Simulation summary

[r2SCAN] Li2(BF4)F in C2/c: calculated direct band gap = 8.52 eV
[HSE06] CuGeAsS in R3m, No. 160: calculated direct band gap = 0.39 eV
[HSE06] Cd₂BeTe₃ in Cmc2₁, No. 36: calculated direct band gap = 2.31 eV, calculated Eg^SOC = 2.02 eV
[r²SCAN+rVV10] α-zirconium sulfate: calculated direct band gap = 4.32 eV
[HSE06] SrErF₅ in P2₁/c, No. 14 (remark: 4f levels left out): calculated direct band gap = 9.61 eV
[HSE06] AgTa₃O₈ in P2₁/c, No. 14: calculated direct band gap = 3.88 eV, calculated Eg^SOC = 3.71 eV
[HSE06] Ag2SnTe2Se in Cmc21: calculated direct band gap = 0.54 eV
[HSE06] Bi₂Se₂S in R3̄m, No. 166: calculated direct band gap = 0.87 eV
[HSE06] Sr₃MgSi₂O₈ (tristrontium magnesium disilicate) in C2/c, No. 15: calculated direct band gap = 6.62 eV, calculated Eg^SOC = 6.62 eV, crystallographic density Dx = 4.36 g/cm^3, energy above the convex hull of competing phases = 3 meV atom⁻¹; vs observed: Sr3MgSi2O8 (monoclinic P21/a, P21/c): band gap = 5.96 eV (powder, diffuse reflectance spectroscopy)
[HSE06+D3] Ag2InGaS4 in I-4: calculated direct band gap = 1.93 eV, calculated Eg^SOC = 1.93 eV, crystallographic density Dx = 4.92 g/cm^3, energy above the convex hull of competing phases = 0 meV atom⁻¹
[HSE06] Ba(BrO3)2 in Fdd2: calculated direct band gap = 6.49 eV, calculated Eg^SOC = 6.37 eV, crystallographic density Dx = 3.92 g/cm^3, energy above the convex hull of competing phases = 194 meV atom⁻¹
[HSE06] Ba₈Sr₇WO₄(O₂)₁₄ in P1, No. 1: calculated direct band gap = 3.19 eV